We ran DFT-r2SCAN on F6InMoNa (P312) (remark: doubtful: the cell isn't fully relaxed) and found that its V/N is 17.4 A^3/atom.
When Ga2N8Sc3Y3 (R3m) is calculated with PET-OMat-S (machine-learned potential), the V/N is 12.3 A^3/atom.
When Ge3In4PbTe4 (Pm) ((001) in-plane biaxial strain of +0.75%) is calculated with r2SCAN+rVV10, the V/N is 33.0 A^3/atom.
We ran DFT-PBEsol on BaIrRhSn2 (I-4m2) ((100) in-plane biaxial strain of +1.2%) and found that its V/N is 23.7 A^3/atom.
When AsCu3S4 (P-43m) ((111) in-plane biaxial strain of -2%) is calculated with DFT-PBEsol, the V/N is 17.5 A^3/atom. When unstrained AsCu3S4 (Pmn21) is measured, the volume is 18.37 Å³/atom (diffraction).
We ran rMS-RPBEl on As2In3P (P-3m1) and found that its V/N is 22.4 A^3/atom.
When Cd2STe4Zn3 (R3m) is calculated with DFT-PBEsol, the V/N is 28.5 A^3/atom.
We ran DFT-r2SCAN on Al2CaIn2SrTe8 (P422) and found that its V/N is 34.9 A^3/atom.
We ran DFT-PBEsol on Ga5In2PSb6 (R3m) (+2.4% uniaxial strain parallel to [0001]) and found that its V/N is 29.4 A^3/atom.
We ran DFT-HSE06 on Ag2AsCs4P (Amm2) ((100) in-plane biaxial strain of +0.8%) and found that its V/N is 37.0 A^3/atom.
We ran SevenNet-l3i5 (machine-learned potential) on CoNi4Pt3 (C2/m) and found that its V/N is 13.0 A^3/atom.
We ran DFT-r2SCAN on Ca3O6W (P2_1/c) (P = 3 GPa) and found that its V/N is 12.7 A^3/atom. When Ca3O6W (P21/c) at ambient pressure is measured, the volume is 12.91 Å³/atom (diffraction).
We ran DFT (LDA) on BaAlGeH (P3m1) and found that its V/N is 20.1 A^3/atom. Measurements on it find a volume of 21.32 Å³/atom (300 K, diffraction).
We ran PET-OMAD-S (machine-learned potential) on Ba2BrGaO3 (P4/nmm) and found that its V/N is 18.7 A^3/atom.
We ran MACE-MPA-0 (machine-learned potential) on NiZn13 (C2/m) and found that its V/N is 14.5 A^3/atom.
We ran PET-OMAD-S (machine-learned potential) on AgAl3Cu3 (P1) (ordered P1 structure with 50% unlike-atom pairs) and found that its V/N is 13.7 A^3/atom.